DFT results

r²SCAN+rVV10 gives BOCl (space group Pca2₁) (spin-unpolarized) a shear modulus G of 40.6 GPa and a modulus of elasticity in tension of 99.5 GPa.
r²SCAN+rVV10 predicts that SnCdAg₂Se₄ (space group Pmn2₁) (spin-unpolarized) has a shear modulus G of 11 GPa and a modulus of elasticity in tension of 32 GPa.
r²SCAN gives SrBiI (space group P4/nmm) a shear modulus G of 19 GPa and a modulus of elasticity in tension of 48 GPa.
r²SCAN+rVV10 predicts that Sr2ScO3I (space group P4/nmm) has a shear modulus G of 32 GPa and a modulus of elasticity in tension of 79 GPa.
r²SCAN gives Li2Mn5Ga5 (space group P4/mmm) a shear modulus G of 30 GPa and a modulus of elasticity in tension of 77 GPa.
r²SCAN gives layered perovskite Ti₃La₂Na₂O₁₀ a shear modulus G of 67 GPa and a modulus of elasticity in tension of 173 GPa.
r²SCAN+rVV10 gives Tl2Ag2TeS (space group Pmc21) a shear modulus G of 13 GPa and a modulus of elasticity in tension of 35 GPa.
GGA-PBE gives Hf₂Lu₂BS₃ (space group R3̄m) (spin-unpolarized) a shear modulus G of 72 GPa and a modulus of elasticity in tension of 179 GPa.
r²SCAN gives ReCrWP (space group I4̄2m) a shear modulus G of 116 GPa and a modulus of elasticity in tension of 303 GPa.
GGA-PBE gives Ir₂PrB₂ (space group Fddd) a shear modulus G of 54 GPa and a modulus of elasticity in tension of 148 GPa.
GGA-PBE predicts that FeSi (space group Pm3̄m) has a shear modulus G of 111 GPa and a modulus of elasticity in tension of 287 GPa. When FeSi (P213) is measured, the shear modulus is 116.5 GPa (ultrasonic interferometry with synchrotron X-rays) and the Young's modulus is 310 GPa.
r²SCAN+rVV10 predicts that Li2PdF6 (space group P-31m) has a shear modulus G of 16 GPa and a modulus of elasticity in tension of 40 GPa.
r²SCAN predicts that Ti₂ThLa₂N₆ (space group I4/mmm) (spin-unpolarized) has a shear modulus G of 95 GPa and a modulus of elasticity in tension of 242 GPa.
GGA-PBE gives LuNaCs₂H₆ (space group Fm3̄m) a shear modulus G of 12 GPa and a modulus of elasticity in tension of 29 GPa.
r²SCAN gives Co₂Ca₂Si (space group Immm) a shear modulus G of 37 GPa and a modulus of elasticity in tension of 95 GPa.
GGA-PBE predicts that Ru₂NbHf (space group Fm3̄m) has a shear modulus G of 54.9 GPa and a modulus of elasticity in tension of 152 GPa.
r²SCAN gives NiMgSi₂ (space group Cmcm) a shear modulus G of 56 GPa and a modulus of elasticity in tension of 143 GPa.
r²SCAN gives SnPbAs₂ (space group P3m1) a shear modulus G of 17 GPa and a modulus of elasticity in tension of 43 GPa.
r²SCAN+rVV10 predicts that AgYTl₄Te₄ (space group P2₁/m) has a shear modulus G of 10 GPa and a modulus of elasticity in tension of 28 GPa.
GGA-PBE predicts that PbPt₄Ir₅ (space group P4/mmm) has a shear modulus G of 76 GPa and a modulus of elasticity in tension of 207 GPa.
r²SCAN predicts that CaLiN (space group F4̄3m) has a shear modulus G of 20 GPa and a modulus of elasticity in tension of 56 GPa.
r²SCAN predicts that Th₆Na₁₁CsF₃₆ (space group R3) has a shear modulus G of 14.6 GPa and a modulus of elasticity in tension of 39 GPa.
r²SCAN predicts that 9R-BaGeO₃ (space group R3̄m) has a shear modulus G of 75 GPa and a modulus of elasticity in tension of 189 GPa.
r²SCAN predicts that RuNaSb (space group P4/nmm) has a shear modulus G of 27 GPa and a modulus of elasticity in tension of 68 GPa.
r²SCAN gives ZnTi₃Sb₂ (space group P4̄m2) a shear modulus G of 45 GPa and a modulus of elasticity in tension of 120 GPa.
r²SCAN+rVV10 gives AgLi₂F₅ (space group C2/c) a shear modulus G of 18 GPa and a modulus of elasticity in tension of 47 GPa.
r²SCAN+rVV10 predicts that Ag₂Sr₄C₆Se₅ (space group P321) has a shear modulus G of 37 GPa and a modulus of elasticity in tension of 94 GPa.
r²SCAN+rVV10 gives Ba4Fe2S4I5 (space group I4/m) a shear modulus G of 17 GPa and a modulus of elasticity in tension of 43 GPa.
r²SCAN gives GdTiMoN4 (space group C2/m) a shear modulus G of 108 GPa and a modulus of elasticity in tension of 276 GPa.
r²SCAN predicts that Os₃Sb₂As₄ (space group P2₁/c) has a shear modulus G of 116 GPa and a modulus of elasticity in tension of 282 GPa.
r²SCAN predicts that Y3Mg3Al2Si (space group P-62m) has a shear modulus G of 44 GPa and a modulus of elasticity in tension of 107 GPa.
r²SCAN+rVV10 predicts that AcF₃ (space group P6₃/m) has a shear modulus G of 17 GPa and a modulus of elasticity in tension of 46 GPa.